{"compound": "KFeO2 (potassium ferrite)", "space_group": "R32", "method": "r2SCAN+U", "E_f [eV per atom]": -1.7, "measured": "KFeO2 (Pbca): formation enthalpy -1.79 eV/atom (298 K, thermochemical tables)"}